PBEsol gives cubic sodium sulfide an atomic volume of 22.9 A^3/atom. In the lab, it shows a volume of 23.39 Å³/atom (diffraction).

r2SCAN predicts that B3 Ca4 Li1 N6 in Im-3m has an atomic volume of 12.7 A^3/atom. Experiment gives it a volume of 12.86 Å³/atom (diffraction).

r2SCAN gives Dy2Sc3S6 in C2/c an atomic volume of 20.6 A^3/atom.

PBEsol gives Mo2 N2 Sr1 in P-3m1 an atomic volume of 12.9 A^3/atom.

r2SCAN gives scandium chloride (ScCl3) in P6_3/mcm an atomic volume of 29.2 A^3/atom. Measurements on ScCl3 (R-3) find a volume of 26.11 Å³/atom (293 K, diffraction).

r2SCAN+rVV10 gives KSbH2 in C2 an atomic volume of 23.9 A^3/atom.

r2SCAN gives Ca1 Li2 Si2 in I4/mmm an atomic volume of 19.6 A^3/atom.

HSE06 predicts that CaYbZnBiAs in Cmc21 has an atomic volume of 27.1 A^3/atom.

r2SCAN gives hexagonal zinc telluride in P6_3mc an atomic volume of 28.6 A^3/atom. Experiment gives it a volume of 27.59 Å³/atom (diffraction).

r2SCAN predicts that Al3 Ca2 Mg1 in P6_3/mmc has an atomic volume of 22.6 A^3/atom.

r2SCAN gives Na2MoSe4 in I-42m an atomic volume of 29.8 A^3/atom.

r2SCAN+rVV10 gives Ba2 F1 H1 Sb2 in Pm an atomic volume of 29.2 A^3/atom.

r2SCAN+rVV10 gives NdRu2Ir2B4 in P-4 an atomic volume of 12.6 A^3/atom.

r2SCAN predicts that La1 Lu5 Rh4 in P4/mmm has an atomic volume of 21.4 A^3/atom.

r2SCAN+rVV10 predicts that As3 B4 O16 Sb1 in P-4 has an atomic volume of 11.6 A^3/atom.

r2SCAN predicts that Mo5Si3C Nowotny phase has an atomic volume of 13.3 A^3/atom.

r2SCAN predicts that Ca4 Na1 S12 Ta3 in P2_1/c has an atomic volume of 27.6 A^3/atom.

r2SCAN+rVV10 predicts that I1 Ir1 Te1 in P3m1 has an atomic volume of 27.9 A^3/atom.

r2SCAN+rVV10 predicts that Br6 Cs2 Li1 Pr1 in Fm-3m has an atomic volume of 34.7 A^3/atom.

r2SCAN gives Ni3InGa2 in P6/mmm an atomic volume of 14.8 A^3/atom.

r2SCAN+rVV10 predicts that Cs1 P1 Si1 Te1 in C2 has an atomic volume of 32.4 A^3/atom.

r2SCAN predicts that Al2 La1 Os3 in P6/mmm has an atomic volume of 17.7 A^3/atom.

r2SCAN predicts that WAl4 in Im-3m has an atomic volume of 20.5 A^3/atom.

r2SCAN gives lanthanum oxybromide (LaOBr) in P4/nmm an atomic volume of 21.8 A^3/atom. When it is measured, the volume is 21.07 Å³/atom (diffraction).